Simulation summary

* K2PdF6 (potassium hexafluoropalladate(IV)) [Fm-3m, cubic]: PBEsol average volume per atom 15.5 Å³ per atom [lab value: K2PdF6 (P-3m1): volume 14.68 Å³/atom (diffraction)]
* CrInO4 [P-3m1, trigonal]: vdW-DF (remark: doubtful) conduction-band effective mass 3.06 mₑ
* Ga5H9 [I4mm, tetragonal], under 2 GPa pressure: rev-vdW-DF2 average volume per atom 13.7 Å³ per atom
* SrBa4Se4S [Immm], on the lattice of SrPb4Se4S: HSE06 mean nearest-neighbour distance 3.027 Å, mean Ba-site bond distance (CN = 6) 3.091 Å
* alpha-Bi2SeO5, +4.5% (010) biaxial strain: r2SCAN+D3(BJ) d_max from Se to its first coordination shell 1.720 Å, ε_⊥ (normal to the (010) plane) -2.927 %
* KYFeCl6 [P312]: PET-OMat-S (machine-learned potential) average volume per atom 30.2 Å³ per atom
* VIrRhCo [Pmmm]: HSE06 B_0 310 GPa
* Ni5Cu [P-6m2, hexagonal], (0001) in-plane biaxial strain of +1.5%, no out-of-plane cell relaxation: vdW-DF2 density of states within about 0.2 eV of the Fermi energy 1.746 states/eV per atom, spin polarisation of the electronic states near the Fermi level -77.44 %, highest spin moment of any atom 0.590 μ_B